DFT results

CoPd5 (No. 155), under an applied pressure of 12 GPa by PET-OMat-S (machine-learned potential) => atomic volume 13.8 Å3/atom
CIF3 (trifluoroiodomethane) (No. 36), under biaxial strain of -0.75% in the (010) plane by HSE06+D3 => atomic volume 21.2 Å3/atom
Hg4SnS5 (R-3m) by vdW-DF-C09 => atomic volume 21.1 Å3/atom
Ba3RhC3N3 (P63/m), -0.8% uniaxial strain along [11-20] by DFT (r2SCAN) => atomic volume 21.5 Å3/atom
Pb5ZnSe3Te3 (P3m1) by GFN1-xTB (tight binding) => atomic volume 27.3 Å3/atom
Ba2CuFeO3S (No. 129), under biaxial strain of -3.6% in the (100) plane by MACE-MPA-0 (machine-learned potential) => atomic volume 16.4 Å3/atom
CaWMnP2 (I-4m2) by DFT (r2SCAN) (remark: doubtful: it relaxed to a cell whose proportions differ from the given one's by over 8%) => atomic volume 17.8 Å3/atom
Sn4C2TeSe (No. 187), under an applied pressure of 3 GPa by PBEsol+D3(BJ) => atomic volume 18.6 Å3/atom
Ag2CeN2 (P-3m1) by DFT-PBEsol => atomic volume 14.6 Å3/atom
Fe2Co3PdNi2 (No. 65) by DFT-PBEsol => atomic volume 11.2 Å3/atom
MgLa2SiSe6 (No. 148) by SevenNet-l3i5 (machine-learned potential) => atomic volume 25.7 Å3/atom
FeN (iron mononitride) (No. 139) by GAM => atomic volume 9.4 Å3/atom [measured: FeN (F-43m): volume = 9.99 Å³/atom (diffraction)]